formula  symmetry  theory  mean atomic volume [Å³/atom]  measured
Al4PN3  Pm-3m  DFT (r2SCAN)  10.3  -
PdAuAg<sub>4</sub>  C2/m  PET-OMat-S (machine-learned potential)  17.3  -
Ag<sub>4</sub>Al<sub>3</sub>  R3m  EAM (force field)  16.8  -
Cd<sub>2</sub>ZrScBi<sub>2</sub>  P-4m2  DFT-PBEsol  24.6  -
InAlGa3BP6  Cm, no. 8  DFT (r2SCAN)  19.6  -
zinc-blende FeN  -  MACE-MPA-0 (machine-learned potential)  9.7  volume 9.99 Å³/atom (diffraction)
TiCuAg<sub>3</sub>Al  Amm2  PET-MAD-S 1.6 (machine-learned potential)  15.7  -
Mg<sub>3</sub>Y<sub>3</sub>Hg<sub>3</sub>Tl<sub>2</sub>In  Imm2  DFT-PBEsol  23.1  -